Simulation summary

Calculations on cadmium thiogallate (CdGa2S4) with PBE yield a ΔE_f of -0.70 eV per atom. Calculations on CrP4 (space group C2/c, monoclinic) with vdW-DF2 yield a ΔE_f of -0.16 eV per atom. With HSE06+D3, we obtain for Th2Se5 (space group Pbcn, orthorhombic) a ΔE_f of -1.84 eV per atom. With HSE06, we obtain for BaCuSeF (space group P4/nmm) a ΔE_f of -2.23 eV per atom. Calculations on LiZnPO4 (space group Cc, monoclinic) with HSE06+D3 yield a ΔE_f of -2.29 eV per atom. With HSE06+D3, we obtain for sinoite (Si2ON2) a ΔE_f of -1.79 eV per atom. Experimentally, Si2ON2 (Cmc21) has a formation enthalpy of -1.84 eV/atom (sinoite, 298.15 K). Calculations on LaAgSb2 (space group P4/nmm, tetragonal) with r2SCAN0 yield a ΔE_f of -0.97 eV per atom. With PBE, we obtain for Ba5In4Te4S7 (space group Imm2, orthorhombic) a ΔE_f of -1.32 eV per atom. With r2SCAN, we obtain for LiH (space group Fm-3m, cubic) a ΔE_f of -0.47 eV per atom. As measured, it has a formation enthalpy of -91 kJ/mol (NaCl type, 298 K). With LAK, we obtain for Fe2B2O5 (space group P-1, triclinic) a ΔE_f of -2.06 eV per atom. With revPBE+D3, we obtain for skutterudite CoAs3 (space group Im-3) a ΔE_f of -0.33 eV per atom. With vdW-DF3-opt2, we obtain for antifluorite Rb2S (space group Fm-3m) a ΔE_f of -1.10 eV per atom. When it is measured, the formation enthalpy is -83.2 kcal/mol (298 K). Calculations on Ba2NiWO6 (space group Fm-3m) with r2SCANh yield a ΔE_f of -2.68 eV per atom. Calculations on omeiite (OsAs2) (space group Pnnm, orthorhombic) with BLYP yield a ΔE_f of -0.09 eV per atom. Calculations on NaInSe2 (space group R-3m, rhombohedral) with r2SCAN yield a ΔE_f of -1.01 eV per atom. Calculations on MnP-type IrSi (space group Pnma) with optB88-vdW yield a ΔE_f of -0.61 eV per atom. As measured, it has a formation enthalpy of -0.6675 eV/atom (powder, high-temperature direct synthesis calorimetry).